First-principles data

Ta3WNi2 (Fmm2, no. 42) by EAM (force field) -> shear modulus (Hill average) 72.86 GPa, Young's modulus (Hill average) 194.5 GPa, highest zone-centre vibration of the computed cell 310.8 cm⁻¹, energy of mixing from W2Ni and Ta2Ni in the I4/mcm structure -14.78 meV/atom, Poisson's ratio (Hill average) 0.335, longitudinal speed of sound in a polycrystal 4.347 km/s
SrHgIn2Ge (I4mm, no. 107), -2.4% biaxial strain in the (110) plane, other dimensions held by r2SCAN meta-GGA -> density of states within about 0.2 eV of the Fermi level 0.281 states/eV per atom, energy relative to the unstrained cell 10.37 meV/atom, mean in-plane stress, positive in tension -2.826 GPa
HfZr3O8 (I-42m) by PET-MAD-S 1.6 (machine-learned potential) -> energy of mixing from HfO2 and ZrO2 in the P42/nmc structure -0.759 meV/atom
orthorhombic AgAlO2, +1.5% uniaxial strain along [001] by PBEsol+D3(BJ) -> computed smallest direct gap 0.928 eV
In2N (P63mc, no. 186), on the lattice of Sc2N by HSE06 hybrid DFT -> computed band gap 0.00 eV
CuNi5B6 (Cm, no. 8) by GGA-PBEsol -> lowest optical phonon at the zone centre (negative if imaginary) 156.7 cm⁻¹
HfPd2Ag (I4/mmm, no. 139) by r2SCAN meta-GGA -> computed band gap 0.00 eV
LiLaTe2 (P3m1, no. 156) by GGA-PBEsol -> lowest optical phonon at the zone centre (negative if imaginary) 74.89 cm⁻¹, mean electronic relative permittivity 7.106, long-wavelength refractive index (mean over directions) 2.666
Rb2NaBeF6 (Fm-3m) by PET-MAD-S 1.6 (machine-learned potential) -> bulk modulus 48 GPa
InAl2BAs4 (P3m1), on the lattice of InAl2BP4 by HISS -> computed band gap 0.54 eV
Ga4BAs5 (I-4, no. 82) by GFN1-xTB (tight binding) -> lowest optical phonon at the zone centre (negative if imaginary) 73.29 cm⁻¹
TaV2 (I4/mmm, no. 139) by r2SCAN meta-GGA -> volume 14.9 Å³/atom; vs measured: TaV2 (Fd-3m): volume 15.29 Å³/atom (diffraction)
VFe2ZnN (P4/mmm, no. 123) by r2SCAN meta-GGA (remark: not the ground state) -> density of states within about 0.2 eV of the Fermi level 0.608 states/eV per atom, spin polarisation near the Fermi level -63.47 %, largest spin moment on one atom 2.489 μB
Y6In3PN2 (C2/m, no. 12), on the lattice of Sc6In3PN2 by r²SCAN+SOC -> density of states within about 0.4 eV of the Fermi level 0.391 states/eV per atom
Zn4SSeTe2 (P3m1, no. 156) by HSE06 hybrid DFT -> computed smallest direct gap 1.448 eV
Hf2GaSb3 (P-4m2, no. 115), at 4.5 GPa by r2SCAN meta-GGA -> lattice constant a 3.855 Å, lattice constant c 8.572 Å, density 10.32 g/cm³, mean distance to the nearest neighbour 2.862 Å, shortest distance from Hf to its first shell of neighbours 2.930 Å, longest distance from Hf to its first shell of neighbours 3.041 Å; vs measured: Hf2GaSb3 (P-4m2) at ambient pressure: a = 3.898, c = 8.627 Å (X-ray powder diffraction)
RbK2I3 (P-3m1, no. 164) by vdW-DF2 -> elastic Debye temperature 128.8 K
CaPdGa6 (P4/mmm, no. 123) by MS-PBEl (remark: doubtful: the cell isn't fully relaxed) -> volume 18.9 Å³/atom
NiCuSb2 (P-3m1, no. 164) by GGA-PBEsol -> bulk modulus 109 GPa
AsSeCl (P3m1, no. 156), at 1 GPa by r²SCAN+D3(BJ) -> lowest optical phonon at the zone centre (negative if imaginary) 98.33 cm⁻¹
TiIr3 (R-3m) by TPSS -> density of states within about 0.4 eV of the Fermi level 0.713 states/eV per atom
BN (F-43m, no. 216) by HSE06 hybrid DFT -> computed smallest direct gap 10.65 eV; vs measured: BN (hexagonal (h-BN), P63/mmc): smallest direct gap 6.45 eV (film, doped, 300 K, photocurrent excitation spectroscopy)
Ca3AsFBr2 (P4/mmm, no. 123) by DSH -> computed smallest direct gap 3.568 eV
anatase TiO2 (I41/amd, no. 141) by TASK -> computed band gap 2.98 eV; vs measured: band gap 3.2 eV (anatase)
Cd3MgTe4 (P-4m2, no. 115) by GGA-PBEsol -> bulk modulus 40 GPa
BaSrZnTeO6 (F-43m, no. 216) by HSE06 hybrid DFT -> lowest optical phonon at the zone centre (negative if imaginary) -72.44 cm⁻¹
MgGeAs2 (Pna21, no. 33) by r2SCAN meta-GGA (remark: doubtful) -> static permittivity 11.7
K4PdP2S8 (P-1) by B3LYP (remark: without LO-TO splitting) -> top optical phonon 576 cm-1
Ba2AuO2Cl (R-3m, no. 166) by r2SCAN meta-GGA -> lattice constant a 4.318 Å, lattice constant c 28.99 Å, density 5.737 g/cm³, mean distance to the nearest neighbour 2.413 Å, shortest distance from Cl to its first shell of neighbours 3.340 Å, longest distance from Cl to its first shell of neighbours 3.771 Å
In2SeS (R3m) by SCAN+rVV10 -> computed smallest direct gap 1.083 eV
DyCuP2 (I-4m2, no. 119) by GGA-PBEsol -> net moment 1.16 μB/atom
Hf3Rh (Fm-3m, no. 225), on the lattice of Nb3Rh by HISS -> density of states within about 0.2 eV of the Fermi level 0.865 states/eV per atom, mean Fermi velocity 5.186 10⁵ m/s